Benchmark for La3RuI3 (P21/m)

Volume
- lab: 36.19 Å³/atom (293 K, diffraction)
- calculated, PBE: 38.25 Å³/atom
- calculated, HSE06+D3: 34.2 Å³/atom
- calculated, r2SCAN+rVV10: 36.37 Å³/atom